MACE-MPA-0 (machine-learned potential) run on K2TaNbSe6 (Fm-3m), pressure: 4 GPa finished: average volume per atom = 25 Å^3/atom
LDA run on Ge2Y2Te5 (P-3m1) finished: elastic stiffness constant C13 = 20.33 GPa, elastic stiffness constant C33 = 57.47 GPa, elastic stiffness constant C44 = 17.48 GPa, Poisson's ratio (Hill) = 0.249
r2SCAN run on TaNbV2O10 (Pm), -2.4% biaxial strain in the (100) plane finished: lowest optical-branch frequency at the BZ center (negative for an imaginary mode) = 32.47 cm^-1, ε∞ (isotropic average) = 4.835, static refractive index n(0) averaged over directions = 2.199
PBEsol run on anatase-type zirconium oxide (I41/amd), +1.5% equibiaxial strain in (001) (remark: without LO-TO splitting) finished: highest-frequency Γ mode without LO–TO splitting = 582 cm^-1 [experimental value: unstrained ZrO2 (monoclinic, P21/c): highest zone-centre phonon 757 cm⁻¹ (highest Raman-active mode, Raman spectroscopy)]
PBE run on ordered Sn0.375Si0.625 (C2/c), -3.6% uniaxial deformation along [100] finished: a = 8.061 Å, lattice constant b = 11.94 Å, lattice constant c = 9.291 Å, ρ = 4.092 g cm⁻³, mean nearest-neighbour (NN) spacing = 2.438 Å, shortest Si–X distance (X in the first shell) = 2.340 Å
PBE run on Ba2ZrTiO6 (Pmm2), -2% equibiaxial strain in (001) finished: calculated energy gap = 2.4 eV [experimental value: unstrained Ba2ZrTiO6 (alloy, Pm-3m): band gap 3.3 eV (diffuse reflectance)]
PBEsol run on HfSnS4 (Cmmm), -0.75% biaxial strain in the (001) plane finished: average volume per atom = 22 Å^3/atom
PBE run on ordered AlP0.5Sb0.5 (R3m) (remark: without LO-TO splitting) finished: highest-frequency Γ mode without LO–TO splitting = 405 cm^-1
SevenNet-l3i5+D3(BJ) (machine-learned potential) run on TaNbO5 (P2/m) finished: average volume per atom = 14 Å^3/atom
PET-OMAD-S+D3(BJ) (machine-learned potential) run on Hf3S5Se (P3m1) finished: bulk elastic modulus = 48 GPa
PBEsol run on TaAl2 (P6222), pressure: 16 GPa finished: average volume per atom = 15 Å^3/atom
r2SCAN+rVV10 run on arsenic (As) (Pm-3m) finished: average volume per atom = 20 Å^3/atom [experimental value: As (R-3m): volume 21.30 Å³/atom (4 K, diffraction)]
PBE run on AgInSn (Cm), +1% equibiaxial strain in (010) (remark: doubtful) finished: mean magnitude of the group velocity on the Fermi surface = 9.921 10⁵ m/s, E_strain = 0.671 meV/atom
PBEsol run on PbAl2HfO6 (P4/mmm), pressure: 2 GPa finished: calculated minimum direct band gap = 3.040 eV
PBEsol run on PbSn4S5 (I4/mmm) finished: elastic stiffness constant C44 = 17.17 GPa, Poisson's ratio (Hill) = 0.278, longitudinal wave velocity of the polycrystalline aggregate = 4.222 km/s, speed of sound (shear waves, polycrystal) = 2.339 km/s, Debye temperature ΘD from the average sound velocity = 268.8 K
PET-OMat-S (machine-learned potential) run on Li4NbO4 (I4/m) finished: average volume per atom = 11 Å^3/atom
PBEsol run on Ru4Ir (Cm), -1.5% uniaxial deformation along [010] finished: longest Ir–X distance (X = first-shell neighbor) = 2.727 Å, mean lateral strain ε_lat = 0.353 %
r2SCAN+rVV10 run on SnSTe (P-3m1) finished: DOS within ~0.2 eV of EF = 0.381 states/eV per atom
PBE run on Ti3SSe5, 2D slab, lattice parameters set to Mo3SSe5 values finished: mean nearest-neighbour (NN) spacing = 2.473 Å, geometric thickness (center to center of the outermost atoms) = 3.476 Å, mean distance between the titanium site and the 6 closest atoms = 2.519 Å
r2SCAN+rVV10 run on Al4TeSe2S (P3m1) finished: Voigt–Reuss–Hill shear modulus = 18.26 GPa, E_VRH = 45.58 GPa, elastic stiffness constant C11 = 97.34 GPa, elastic stiffness constant C12 = 26.49 GPa, elastic stiffness constant C13 = 9.41 GPa
PBEsol run on CdMnTe2 (P-3m1), -3% uniaxial deformation along [0001] finished: net magnetic moment μ = 1.1 μ_B/atom
PBE run on CoAl2 (I4/mmm) finished: ρ = 4.848 g cm⁻³, mean nearest-neighbour (NN) spacing = 2.506 Å, a = 3.044 Å, lattice constant c = 8.346 Å, mean distance between the cobalt site and the 10 closest atoms = 2.583 Å
r2SCAN run on Zn2AsBr (R3m) finished: average volume per atom = 26 Å^3/atom
MACE-MPA-0 (machine-learned potential) run on ordered Hf0.4Zr0.6O2 (I4/mmm), +1.2% equibiaxial strain in (001) finished: E_strain = 5.847 meV/atom, mean in-plane stress σ∥ (positive = tensile) = 6.826 GPa
PBEsol run on Sn2PtS4Se2, 2D slab, biaxial strain ε∥ = +0.8% finished: E_strain = 1.416 meV/atom, average in-plane stress σ2D (+ tensile, − compressive) = 0.708 N/m
r2SCAN+D3(BJ) run on ordered In0.5Ga0.5S (Pm) finished: hole eff. mass (directional harmonic avg.) = 0.369 m_0
r2SCAN run on LaLu5Al2O12 (Cm) finished: ρ = 8.117 g cm⁻³, mean nearest-neighbour (NN) spacing = 1.977 Å, a = 11.08 Å, lattice constant b = 8.696 Å, lattice constant c = 5.348 Å, conventional unit-cell parameter β = 90.47 degrees
optB88-vdW run on TiGaCl6 (R3) finished: net magnetic moment μ = 0.1 μ_B/atom
rigid-ion Morse (force field) run on zinc metagermanate ilmenite, -1% equibiaxial strain in (10-10) finished: E_strain = 2.251 meV/atom, mean in-plane stress σ∥ (positive = tensile) = -3.759 GPa
SevenNet-l3i5+D3(BJ) (machine-learned potential) run on ZnB2I8 (P-3m1) finished: E_form = -0.3 eV per atom
r2SCAN run on B1 indium(III) nitride, [001] axis strained by +1.5%, remaining dimensions unchanged finished: calculated minimum direct band gap = 1.045 eV [experimental value: unstrained InN (P63mc): band gap 0.7 eV (300 K, direct)]
r2SCAN run on ordered Ni2Ge0.5Si0.5 (P-6m2) finished: a = 3.925 Å, lattice constant c = 4.988 Å, ρ = 8.371 g cm⁻³, mean nearest-neighbour (NN) spacing = 2.327 Å